Computed values

PBEsol gives TaRu3 in Pm-3m, No. 221 (ε_[110] = +1.5%, uniaxial) a lowest zone-center optical phonon frequency (negative if imaginary) of 121.5 1/cm. r2SCAN gives wurtzite InSb in P63mc (+2% biaxial strain in the (0001) plane, other dimensions held) an average of the two in-plane principal stresses (tension taken as positive) of 1.901 GPa. PBEsol gives WRuIr2 in Pmm2, No. 25 (ε_[001] = +2%, uniaxial) a lattice parameter a of 2.723 Å, a cell parameter along the b axis of 4.330 Å, a length of lattice vector c of 4.858 Å, a theoretical density of 19.40 g/cm^3, a ⟨d_NN⟩ of 2.682 Å and a smallest first-neighbour distance of iridium of 2.666 Å. PBEsol gives ScInN2 in C2/m, No. 12 (-2.25% biaxial (001) strain at constant perpendicular cell length) a directional harmonic mean hole mass ⟨1/m_h*⟩⁻¹ of 0.536 mₑ and an average of the two in-plane principal stresses (tension taken as positive) of -12.05 GPa. PBE predicts that Er3CoGaS7 in P63, No. 173 has a lattice parameter a of 9.459 Å and a length of lattice vector c of 6.148 Å. When Er3CoGaS7 (P63) is measured, a = 9.471 Å (powder XRD). PBEsol predicts that In2GaAs3 in P3m1, No. 156 has a ΔH_f of -0.21 eV per atom. PET-MAD-S 1.6 (machine-learned potential) gives ZrTi4N5 in I4/m, No. 87 an atomic volume of 10.1 Å3/atom. WC predicts that luzonite-type In3GaAs4 in P-43m, No. 215 has an atomic volume of 27.3 Å3/atom.